Formula & Space group & Case & Method & Volume [Å^3/atom] & observed \\
\hline
Cu5NiSn2 & Pmm2, no. 25 & under uniaxial strain of +2.4% in the [001] direction & DFT-PBEsol & 13.7 & - \\
zinc-blende indium monophosphide & - & ε_biax = +0.5% in the (001) plane & Vashishta (force field) & 25.4 & unstrained InP (F-43m): volume 25.03 Å³/atom (diffraction) \\
W2CrTeO12 & Imm2, no. 44 & - & DFT-PBEsol & 13.3 & - \\
ordered AlAs0.5Sb0.5 & P4/mmm, no. 123 & under 2 GPa & PET-OMAD-S (machine-learned potential) & 20.1 & - \\
strontium titanium oxide & P4mm, no. 99 & - & DFT-PBE & 12.3 & SrTiO3 (Pm-3m): volume 11.91 Å³/atom (diffraction) \\
ScYAl2O6 & I-42m & - & MACE-MPA-0 (machine-learned potential) & 9.9 & - \\
NaYZr2O6 & Amm2, no. 38 & under 6 GPa & r2SCAN+D3(BJ) & 13.3 & - \\
ordered Zr0.25Ti0.75O2 & C222, no. 21 & under uniaxial strain of -1.6% in the [001] direction & GFN1-xTB (tight binding) & 10.8 & - \\